Ba2Mn2SbPF2 (P4mm, No. 99); HSE; computed bandgap energy: 1.32 eV
YRh2Zn3 (Cmmm, No. 65); r²SCAN; computed bandgap energy: 0.00 eV
RbGeH3 (germylrubidium) (R3m, No. 160); HSE; computed bandgap energy: 3.65 eV
Li2InSb (Fm-3m); r²SCAN; computed bandgap energy: 0.00 eV
(H3O)ReO4 (P4_1, No. 76); DD-r2SCANH with spin-orbit coupling; computed bandgap energy: 7.46 eV
ThZr(CN2)N2 (P3m1); HSE; computed bandgap energy: 2.97 eV
SbOF3 (Cmc2_1, No. 36); r2SCAN+rVV10; computed bandgap energy: 3.20 eV
CuHgSeCl (Pmc21); HSE; computed bandgap energy: 1.83 eV
BiTiS2 (R-3m); r²SCAN; computed bandgap energy: 0.00 eV
TlBO3 (R-3c, No. 167); HSE; computed bandgap energy: 2.22 eV
LiGeCl3 (P6_3, No. 173); r²SCAN; computed bandgap energy: 4.11 eV
β-gallium oxyhydroxide; DD-r2SCANH with spin-orbit coupling; computed bandgap energy: 6.31 eV [experimental value: GaO(OH) (α, Pnma): optical gap 5.27 eV (direct allowed transition, sol-gel dip-coated film on quartz, UV-VIS absorption)]
RbCaF3 (rubidium calcium fluoride) (Pnma, No. 62); DD-r2SCANH with spin-orbit coupling; computed bandgap energy: 12.44 eV [experimental value: RbCaF3 (perovskite, Pm-3m): band gap 10.8 eV (impurity luminescence excitation spectrum)]
orthorhombic potassium calcium fluoride (Pnma, No. 62); DD-r2SCANH; computed bandgap energy: 12.79 eV [experimental value: band gap 10.86 eV]
CsPb2ClF4 (P4mm); HSE; computed bandgap energy: 4.74 eV
Nb5GaSn2 (I4/mcm, No. 140); r²SCAN; computed bandgap energy: 0.00 eV [experimental value: band gap 0 eV (a metal, no gap)]
CsNaSe (P63/mmc); HSE; computed bandgap energy: 2.86 eV
Mg4ScPS4 (P4/nmm); HSE; computed bandgap energy: 0.00 eV
CdSnI4 (R-3m, No. 166); optB86b-vdW; computed bandgap energy: 1.53 eV
BeSiN2 (beryllium silicon nitride) (Pmc2_1, No. 26); HSE; computed bandgap energy: 6.39 eV
CdP2 (cadmium diphosphide) (I4_122, No. 98); HSE; computed bandgap energy: 1.39 eV [experimental value: CdP2 (P43212): band gap 2.02 eV (single crystal, 293 K)]
KBrO3 (R3m); DD-r2SCANH with spin-orbit coupling; computed bandgap energy: 7.04 eV
SrLaGaO4 (I4mm); HSE; computed bandgap energy: 4.78 eV
Pd2OCl2 (palladium(II) oxychloride) (I4_1/amd, No. 141); HSE; computed bandgap energy: 2.52 eV
TlPb3Te3I (Pm-3m, No. 221); HSE; computed bandgap energy: 0.00 eV
Rb2LiTlF6 (Fm-3m, No. 225); HSE; computed bandgap energy: 5.50 eV
AcOBr (P4/nmm); GW (G0W0 from r2SCAN); computed bandgap energy: 6.28 eV
Lu3SiC (Pm-3m); r²SCAN; computed bandgap energy: 0.00 eV
Pb3I2Br4 (P-3m1, No. 164); HSE; computed bandgap energy: 3.12 eV
GaAlAs2 (P3m1); r2SCAN+rVV10; computed bandgap energy: 1.46 eV
Rb2Au3SiAs (R3m, No. 160); r2SCAN+rVV10; computed bandgap energy: 0.00 eV
Bi3Te4I (R3m, No. 160); HSE06+D3; computed bandgap energy: 0.92 eV